Calculated properties

crystal; space group; case; theory; result; observed
IrPt2CoO6; Imma; -; r²SCAN+U; net magnetic moment 0.2 μB/atom; -
NiHf2AsP; P63/mmc; -; r2SCAN; volume 16 Å³/atom; -
Li3BO3; R3; -; HSE06; calculated least direct gap 7.63 eV; -
BeCd3S4; Pm; -; r²SCANh; calculated band gap 2.6 eV; -
BiGaAu; Cmce; -; PBE; formation energy -0.1 eV/atom; -
ZnPd3; I4/mmm; -; r2SCAN; bulk modulus 170 GPa; -
GaKF4; Cmcm; -; r2SCAN; net magnetic moment 0.0 μB/atom; -
Li5Fe2N4; I222; -; r²SCAN+rVV10; volume 9 Å³/atom; -
SrAgAs; P63/mmc; -; HSE06; volume 25 Å³/atom; volume 24.55 Å³/atom (diffraction)
CrMnMgO4; C2/c; element: Mg; r²SCAN+U; "mean binding energy of the Mg 6.55 eV per atom; mean voltage for removing all the Mg 3.27 V; swelling with the Mg, against the emptied crystal 10.6 %; energy above rivals with all the Mg removed 169 meV per atom; mean voltage of taking out all its Mg 3.27 V"; -
BaAgSF; P4/nmm; -; HSE06; "calculated least direct gap 2.50 eV; density 5.79 g/cm³; energy above competing phases -10 meV/atom"; -
TiMg3O4; P2/c; -; r2SCAN; calculated band gap 0.7 eV; -